{"formula": "Ta3Mo2C5", "sg": "Immm, #71", "xc": "MACE-MPA-0 (machine-learned potential)", "ΔEf [eV per atom]": -0.34}
{"formula": "ZnGePAs", "sg": "P3m1, #156", "case": "at the lattice parameters of ZnPbPAs", "xc": "HSEsol", "calculated Eg [eV]": 0.00}
{"formula": "Na2Li2TeSe", "sg": "R3m", "xc": "SevenNet-0 (machine-learned potential)", "Voigt–Reuss–Hill shear modulus [GPa]": 8.69, "Young's modulus (Voigt–Reuss–Hill average) [GPa]": 23.07, "C11 [GPa]": 32.08, "C12 [GPa]": 16.72, "C13 [GPa]": 17.91, "C33 [GPa]": 31.34}
{"formula": "IrAgCu", "sg": "P3m1, #156", "case": "at the lattice parameters of CoAgCu", "xc": "RPBE", "density of states within about 0.2 eV of the Fermi energy [states/eV per atom]": 0.665}
{"formula": "Hf3V2N5", "sg": "R-3m, #166", "case": "+3% uniaxial strain parallel to [0001]", "xc": "PBE", "ΔE vs. the undeformed cell [meV atom⁻¹]": 6.565, "σ (uniaxial, tension positive) [GPa]": 7.796, "electron spin polarization in an energy window around EF [%]": 12.98}
{"formula": "TaSbO5", "sg": "Cmcm, #63", "xc": "PET-MAD-S 1.6 (machine-learned potential)", "frequency of the lowest Γ-point optical mode (negative values denote imaginary frequencies) [cm^-1]": -171.9}
{"formula": "Sb2Se5", "sg": "Fdd2, #43", "xc": "PBEsol", "ΔEf [eV per atom]": -0.04}
{"formula": "SnGeO4", "sg": "I-4m2, #119", "xc": "GW (G0W0 from PBE)", "calculated Eg [eV]": 2.67}
{"formula": "Li2MnCoP2", "sg": "P-4m2", "xc": "MACE-MPA-0 (machine-learned potential)", "V/N [Å³/atom]": 13.4}
{"formula": "Ga5AlP6", "sg": "P3m1, #156", "xc": "PBE", "a [Å]": 3.883, "c [Å]": 19.19, "density [g/cc]": 3.722, "mean nearest-neighbour (NN) spacing [Å]": 2.382, "shortest Ga nearest-neighbour distance [Å]": 2.382, "maximum distance from Ga to its first-shell neighbors [Å]": 2.394}
{"formula": "PtCu5", "sg": "Cmmm, #65", "case": "+2% [001] uniaxial strain, lateral dimensions fixed", "xc": "PET-OMAD-S (machine-learned potential)", "ΔE vs. the undeformed cell [meV atom⁻¹]": 3.112, "σ (uniaxial, tension positive) [GPa]": 4.105}
{"formula": "TaHfSi2", "sg": "Pmmn, #59", "xc": "PBEsol", "V/N [Å³/atom]": 16.4}
{"formula": "Mg4SeTe3", "sg": "P3m1, #156", "case": "under biaxial strain of +1.5% in the (0001) plane", "xc": "PBE", "ΔE vs. the undeformed cell [meV atom⁻¹]": 2.740, "average in-plane normal stress (+ tensile, − compressive) [GPa]": 0.887}
{"formula": "GeSi2N4", "sg": "Imma, #74", "case": "under biaxial strain of -1.6% in the (001) plane", "xc": "PBE", "remark": "doubtful", "ΔE vs. the undeformed cell [meV atom⁻¹]": 7.801}
{"formula": "Ta6O", "sg": "C2/m, #12", "case": "under biaxial strain of -1% in the (001) plane", "xc": "PBEsol", "V/N [Å³/atom]": 15.8}
{"formula": "PdHg2Zn", "sg": "Pmm2, #25", "xc": "PBEsol", "a [Å]": 3.086, "cell parameter along the b axis [Å]": 4.493, "c [Å]": 5.045, "density [g/cc]": 13.60, "mean nearest-neighbour (NN) spacing [Å]": 2.771, "shortest Hg nearest-neighbour distance [Å]": 2.823}
{"formula": "Ho2Mn9B4C2", "sg": "P6/mmm, #191", "xc": "PBE", "a [Å]": 5.232, "c [Å]": 8.450}
{"formula": "ReNiSb", "sg": "F-43m, #216", "xc": "MACE-MPA-0 (machine-learned potential)", "remark": "without LO-TO splitting", "highest phonon wavenumber at q = 0 (without LO–TO splitting) [cm^-1]": 207}
{"formula": "TiSiO4", "sg": "Cmmm", "case": "-1.5% uniaxial strain along [100]", "xc": "RPBE", "ΔE vs. the undeformed cell [meV atom⁻¹]": 2.686, "σ (uniaxial, tension positive) [GPa]": -5.868}
{"formula": "Cu2GaScO4", "sg": "P-3m1", "xc": "GW (G0W0 from PBE)", "calculated Eg [eV]": 2.21}
{"formula": "Al3B3N4P2", "sg": "P3m1, #156", "xc": "PET-OMat-S (machine-learned potential)", "remark": "doubtful: it includes the strain energy of another functional's geometry", "ΔEf [eV per atom]": -0.19}
{"formula": "Pt2Ni2Ga3Al3", "sg": "Pm, #6", "xc": "RPBE", "ΔEf [eV per atom]": -0.61}
{"formula": "SnPbSSe", "sg": "P3m1, #156", "xc": "LDA", "electron effective mass [m0]": 0.32}
{"formula": "BN", "sg": "Fmm2", "xc": "rVV10", "V/N [Å³/atom]": 9.2, "experiment": "BN (F-43m): volume = 5.91 Å³/atom (diffraction)"}
{"formula": "EuSnN2", "sg": "P3m1, #156", "case": "+1.6% biaxial (0001) strain at constant perpendicular cell length", "xc": "PBE", "remark": "doubtful: the average over energy may be far from the value at the Fermi level itself, and can even change the other way", "density of states within about 0.2 eV of the Fermi energy [states/eV per atom]": 1.137}
{"formula": "TiTa2Pd5Ni4", "sg": "I4/mmm, #139", "xc": "PBE", "a [Å]": 3.838, "c [Å]": 22.84}
{"formula": "beta-Fe2PO5", "sg": "I41/amd", "xc": "r2SCAN", "V/N [Å³/atom]": 11.1, "experiment": "volume = 11.13 Å³/atom (17 K, diffraction)"}
{"formula": "PbSnS2", "sg": "Cm, #8", "xc": "TASK", "calculated min. direct gap [eV]": 0.604}
{"formula": "Fe3RhCo2", "sg": "Pmma", "xc": "MACE-MPA-0 (machine-learned potential)", "frequency of the lowest Γ-point optical mode (negative values denote imaginary frequencies) [cm^-1]": 123.5}
{"formula": "TaZrN2", "sg": "P-6", "case": "on the lattice of TaVN2", "xc": "PBE", "density of states within about 0.4 eV of the Fermi energy [states/eV per atom]": 0.321}
{"formula": "CuInSn2O6", "sg": "Pmm2", "case": "-1.2% uniaxial strain along [001]", "xc": "HSE03", "net magnetic moment μ [μB/atom]": 0.01}
{"formula": "Mo4S3Se5", "sg": "Pm", "case": "-1% uniaxial strain along [100]", "xc": "PBE+D3(BJ)", "remark": "doubtful", "electron effective mass [m0]": 0.56}